Calculated properties

Crystal; Space group; Case; observed; Method; Remark; Result
K2PdC2; P-3m1, trigonal; constrained to the Rb2PdC2 lattice; -; r2SCAN; -; "elastic stiffness coefficient c33 230.7 GPa; elastic stiffness coefficient c44 3.92 GPa; ν_VRH 0.283"
AuGaBi2; P3m1, trigonal; -; -; PBEsol; doubtful: it includes the strain energy of another functional's geometry; formation energy per atom 0.31 eV per atom
ilmenite-type lithium tantalate; -; -; LiTaO3 (R3c): volume 10.57 Å³/atom (293 K, diffraction); SevenNet-0 (machine-learned potential); -; V/N 11.5 Å³/atom
MoSSe; -; 2D form; -; r2SCAN; doubtful; electron affinity 4.64 eV
HfTi2VO8; P2, monoclinic; (010) biaxial strain, ε = -0.8%; -; PBEsol; -; "maximum spin magnetic moment on a single atom 0.697 Bohr magnetons; ΔE vs. the undeformed cell 1.528 meV per atom; half-trace of the in-plane stress tensor (compression negative) -2.862 GPa"
TaNbMo2Al12; Pmmm, orthorhombic; uniaxial strain ε = -1.2% along [100]; -; revTPSS; -; near-Fermi-level density of states (DOS, window half-width ≈ 0.4 eV) 0.373 states/eV per atom
TaNbS5; Pmm2, orthorhombic; -; -; HSE06@PBE; -; theoretical min. direct gap 1.993 eV
Re4S4Se3Te; P3m1, trigonal; -; -; LDA; -; theoretical energy band gap 0.00 eV
K2CaC2O6; R-3m; -1.5% biaxial strain in the (0001) plane; unstrained K2CaC2O6 (R-3m): refractive index 1.453 (at 589 nm, along c); PBE; -; "lowest zone-center optical phonon frequency (negative if imaginary) 57.11 1/cm; average high-frequency dielectric constant 2.525; orientationally averaged refractive index in the long-wavelength limit 1.589; Δn (ne − no) -0.171"
InGaAlP3; Cm, monoclinic; uniaxial strain ε = -1.5% along [010]; -; PBE; -; "directionally averaged hole effective mass (harmonic mean) 0.247 m_0; ΔE vs. the undeformed cell 1.825 meV per atom; tension-positive uniaxial stress -1.711 GPa"
PtHgIn; P3m1; -1.2% biaxial strain in the (0001) plane; -; PBEsol; -; V/N 21.4 Å³/atom
Ni2CuIn; F-43m, cubic; -; -; r2SCAN+rVV10; doubtful: it includes the strain energy of another functional's geometry; formation energy per atom 0.00 eV per atom
K2MnCrF7; Imma, orthorhombic; -; -; r2SCAN; -; maximum spin magnetic moment on a single atom 4.610 Bohr magnetons
SnSiGeO6; P2, monoclinic; -; -; LDA; -; V/N 16.9 Å³/atom
orthorhombic MgSiN2; Pna21; -; -; AM05; doubtful: it includes the strain energy of another functional's geometry; formation energy per atom -1.31 eV per atom
γ-copper(I) bromide; -; -; volume 23.09 Å³/atom (diffraction); RPBE+D3; -; V/N 22.5 Å³/atom
In4Se3S; P3m1, trigonal; -; -; PET-OMAD-S+D3(BJ) (machine-learned potential); -; formation energy per atom -0.46 eV per atom
NaCa; P4/mmm; -; -; PBEsol; without LO-TO splitting; maximum zone-center phonon frequency (no LO-TO splitting) 156 1/cm
HfWO5; Pmma, orthorhombic; -; -; r2SCAN; -; V/N 12.5 Å³/atom
RuSe2; Pa-3; -; -; PBE+D3(BJ); -; bulk modulus K 153 GPa
TiCo2Ta; P4/mmm; -; -; LDA; -; total magnetic moment per atom 0.00 μB/atom
HfTa3; Cmmm, orthorhombic; uniaxial strain ε = -3% along [001]; -; CHGNet 0.3.0 (machine-learned potential); -; "ΔE vs. the undeformed cell 4.214 meV per atom; tension-positive uniaxial stress -2.266 GPa"
Hf5Mn2Bi; I4/mcm; -; -; PBE; -; formation energy per atom -0.08 eV per atom
NbRhCoAg; Pmmm, orthorhombic; +3% biaxial (001) strain at constant perpendicular cell length; -; r2SCAN; -; "near-Fermi-level density of states (DOS, window half-width ≈ 0.2 eV) 0.278 states/eV per atom; average Fermi velocity 3.715 10⁵ m/s; ΔE vs. the undeformed cell 36.10 meV per atom; half-trace of the in-plane stress tensor (compression negative) 12.75 GPa"
SiGeO4; I41md; +2% uniaxial strain along [001]; -; rigid-ion Morse (force field); without LO-TO splitting; maximum zone-center phonon frequency (no LO-TO splitting) 1019 1/cm
Ta5TiC2N4; Cm, monoclinic; -; -; PBE; -; V/N 11.7 Å³/atom
Sc4Al3N7; R-3m; R-3m order with 14% unlike pairs; -; MACE-MPA-0 (machine-learned potential); -; V/N 10.2 Å³/atom
Y2ScAlN4; R-3m, rhombohedral; -; -; LDA; -; "isotropic shear modulus μ (Hill approximation) 122.0 GPa; Young's modulus (Voigt–Reuss–Hill average) 305.2 GPa; elastic stiffness coefficient c11 365.2 GPa; elastic stiffness coefficient c12 135.9 GPa; elastic stiffness coefficient c13 106.1 GPa; elastic stiffness coefficient c33 416.3 GPa"
Fe5CuSe6; R-3, rhombohedral; (0001) biaxial strain, ε = +1.5%; -; PBE; -; "length of lattice vector a 6.700 angstrom; c lattice constant 15.24 angstrom; density ρ 6.865 g/cm³; nearest-neighbor distance averaged over all atoms 2.479 angstrom; d_min(Fe–first shell) 2.406 angstrom; longest Fe–neighbour distance in the first coordination sphere 2.621 angstrom"
PtMoSe3Te; P3m1, trigonal; -; -; PBE+D3(BJ); -; near-Fermi-level density of states (DOS, window half-width ≈ 0.2 eV) 0.556 states/eV per atom
Hf3SiO8; Immm, orthorhombic; uniaxial strain ε = -1.6% along [010]; -; PBEsol; -; "ΔE vs. the undeformed cell 4.248 meV per atom; tension-positive uniaxial stress -7.496 GPa"
Mg2TiGeO6; R3, rhombohedral; uniaxial strain ε = +1.6% along [0001]; -; MACE-MPA-0 (machine-learned potential); -; V/N 10.5 Å³/atom